DFT results

DFT-r2SCAN gives tetragonal Be2Mo2Ta in P4/mbm, #127 (remark: −2.45 eV on another face) an adsorption energy E_ads of N at the r2SCAN level of -2.69 eV.

DFT-r2SCAN gives rhombohedral RbHf2As3O12 in R-3c, #167 a net magnetization of 0.00 μ_B/atom.

DFT-HSE06 gives Zn3Ta2O8 in C2/c a formation energy of -2.32 eV per atom.

B3LYP gives monoclinic Al8Zn16Cu8TeS31 in Cm, #8 a net magnetization of 0.00 μ_B/atom.

DFT-HSE06 gives tetragonal Zn15CrGe16P32 in I-4, #82 a computed E_gap of 1.13 eV.

r²SCAN+rVV10 predicts that alpha-LaB3O6 has a net magnetization of 0.00 μ_B/atom.

DFT-r2SCAN gives Sc6GeS3 in P21/m a K0 of 85 GPa.

DFT-HSE06 gives orthorhombic NaKTe in Pnma, #62 a computed Eg (direct) of 2.80 eV, a computed band gap in the presence of spin-orbit coupling of 2.57 eV, a volumetric mass density of 3.07 g/cc and an energy above the convex hull of competing phases of -28 meV per atom.

vdW-DF3-opt2 gives orthorhombic ZrSiTe4 in Cmc2_1, #36 a net magnetization of 0.00 μ_B/atom.

DFT-HSE06 gives CO2 phase I a computed E_gap of 8.53 eV.

r²SCAN+rVV10 predicts that cubic Sc3SeS3 in I4_132, #214 has a net magnetization of 0.00 μ_B/atom.

DFT-r2SCAN predicts that Mg2Pb in Fm-3m has a volumetric mass density of 5.37 g/cc, an energy above the convex hull of competing phases of -51 meV per atom and an E_coh of 2.25 eV per atom. Experiment gives it a density of 5.1 g/cm³ (antifluorite).

DFT-r2SCAN predicts that a neutral Cu monovacancy in orthorhombic CuIrHo in Imma, #74 (remark: 4f moments left out) has a change in net spin moment caused by a single vacancy of 0.00 Bohr magnetons.

DFT-r2SCAN predicts that epsilon-In2S3 has a formation energy of -0.75 eV per atom. When In2S3 (I41/amd) is measured, the formation enthalpy is -356 kJ/mol.

G0W0 from r²SCAN predicts that monoclinic In2Ge2O7 (start: r²SCAN) has a minimum direct gap from r²SCAN-based G₀W₀ of 4.57 eV and an energy difference between the lowest direct and fundamental quasiparticle gaps (G₀W₀, r²SCAN starting point) of 0.00 eV. As measured, it has a band gap of 4.43 eV.

RPBE gives a (100) slab of tetragonal PtFe4 in I4/m, #87 a RPBE adsorption energy of N of -0.56 eV.

DFT-r2SCAN gives spinel Fe2ZnO4 an average volume per atom of 10.7 Å³ per atom. Measurements on Fe2ZnO4 (Fd-3m) find a volume of 10.74 Å³/atom (diffraction).

the study of a defect (r²SCAN, against HSE06's band edges) predicts that a N interstitial defect in monoclinic SnCdCu2Se3S in Cm, #8 has a defect formation energy (DFE) with EF at the center of the band gap, under defect-favoring growth conditions of 3.80 eV and an energy to form the interstitial from its elemental reservoir at a mid-gap Fermi level of 2.77 eV.

DFT-r2SCAN predicts that a (131) slab of triclinic Ga2La13 in P-1, #2 has a specific surface energy of 0.74 J/m^2.

DFT-r2SCAN predicts that orthorhombic IrHf2 in Pnma, #62 has a formation energy of -0.81 eV per atom.

DFT-r2SCAN predicts that orthorhombic La2SrO4 in Pnma, #62 has a rigidity modulus of 43 GPa and an elastic modulus (E) of 112 GPa.

DFT-r2SCAN gives a (331) slab of cubic Ir2La in Fd-3m, #227 a workfunction of 3.35 eV.

DFT-r2SCAN predicts that triclinic Al7ScAg8O16 in P1, #1 has a K0 of 117 GPa.

HSE06 with spin-orbit coupling predicts that orthorhombic PbTeSe3 in Pnma, #62 has a computed E_gap of 1.16 eV.